crystal & symmetry & case & functional & remark & top zone-centre optical mode [cm⁻¹] & observed \\
\hline
Mg2Zn2S3Se & P3m1 & - & HSE06 hybrid DFT & without LO-TO splitting & 387 & - \\
hexagonal In2Ag3Ge & #191 & - & DFT-LDA & without LO-TO splitting & 216 & - \\
wurtzite GaP & #186 & biaxially strained by -1.5% in the (10-10) plane & GGA-PBEsol & without LO-TO splitting & 380 & unstrained GaP (F-43m): highest zone-centre phonon = 364.8 cm⁻¹ (far-infrared ellipsometry) \\
Ag2GaAlS4 & I-4 & - & r2SCAN meta-GGA & without LO-TO splitting & 433 & - \\
cubic Li6SbO5I & #216 & - & SevenNet-l3i5 (machine-learned potential) & without LO-TO splitting & 717 & - \\
tetragonal BiBa4Te2Br & #139 & constrained to the Sr4BiTe2Br lattice & r2SCAN meta-GGA & without LO-TO splitting & 143 & - \\
tetragonal Ni2IrNb3 & #123 & constrained to the Nb3IrPt2 lattice & GGA-PBEsol & without LO-TO splitting & 180 & - \\
orthorhombic LuYO3 & #62 & biaxially strained by +1.5% in the (001) plane & GGA-PBEsol & without LO-TO splitting & 636 & - \\
trigonal ZrHfS2Te2 & #164 & biaxially strained by +1.5% in the (0001) plane & rVV10 & without LO-TO splitting & 283 & - \\
cubic ZnNiCoMn & #216 & - & HISS & doubtful; without LO-TO splitting & 249 & - \\
rhombohedral Ga2In3P2Sb3 & #160 & - & SevenNet-l3i5 (machine-learned potential) & without LO-TO splitting & 312 & - \\
Cs2AgInCl6 double perovskite & Fm-3m & - & PBEsol+D4 & without LO-TO splitting & 285 & highest zone-centre phonon = 298 cm⁻¹ (powder, Raman spectroscopy) \\
tetragonal HgCsF & #129 & - & PET-MAD-S 1.6 (machine-learned potential) & without LO-TO splitting & 162 & - \\
monoclinic CdRbCs2F6 & #12 & - & r2SCAN meta-GGA & without LO-TO splitting & 412 & - \\
tetragonal PbCuSr & #109 & - & PET-MAD-S 1.6 (machine-learned potential) & without LO-TO splitting & 166 & - \\
rhombohedral HgNiBa2 & #160 & - & PET-OMat-S (machine-learned potential) & without LO-TO splitting & 130 & - \\